First-principles data

When kesterite-type CZTS (under biaxial strain of +1.6% in the (110) plane) is calculated with BEEF-vdW, the volume is 21.3 Å³ per atom. Experimentally, unstrained Cu2ZnSnS4 (I-4) has a volume of 20.02 Å³/atom (293 K, diffraction).
We ran DFT (r2SCAN) on Gd3S2F4 (I4/mmm) (+3% uniaxial strain along [001], other dimensions held) (remark: doubtful: the average over energy may be far from the value at the Fermi level itself, and can even change the other way) and found that its density of states within about 0.2 eV of the Fermi level is 1.278 states/eV per atom.
We ran rev-vdW-DF2 on orthorhombic lutetium sulfide (Pnma) and found that its volume is 20.0 Å³ per atom.
When monoclinic ordered Zn0.5Cd0.5O2 (P2_1/c) is calculated with DFT-PBEsol, the elastic Debye temperature is 427.9 K.
We ran SCAN on orthorhombic In2SSe2 (Immm) (remark: doubtful: it includes the strain energy of another functional's geometry) and found that its energy of formation is -0.55 eV per atom.
We ran HSE06+D3(BJ) on C26H10N4 (P-1) (at 6 GPa) (remark: doubtful: differences from other cells or methods may come from unequal k-meshes, smearings or other settings) and found that its calculated band gap is 0.82 eV.
We ran DFT-PBEsol on tetragonal Lu3O4I (P4/mmm) and found that its volume is 16.6 Å³ per atom.
We ran DFT (r2SCAN) on cubic NiTi4InSe8 (F-43m) (remark: doubtful; without LO-TO splitting) and found that its top optical phonon is 291 cm⁻¹.
When orthorhombic Li2Pt3Ti (Cmmm) is calculated with BEEF-vdW, the energy of formation is -0.76 eV per atom.
We ran rVV10 on Li2ReBr6 (P-31m) (remark: not the ground state) and found that its energy of formation is -1.13 eV per atom.
We ran TPSS on trigonal TaSiC2 (P3m1) (remark: doubtful: it includes the strain energy of another functional's geometry) and found that its energy of formation is 0.01 eV per atom.
We ran DFT (r2SCAN) on orthorhombic Co2FeB (Pnma) (under biaxial strain of +0.5% in the (100) plane) and found that its net moment is 1.35 μB per atom.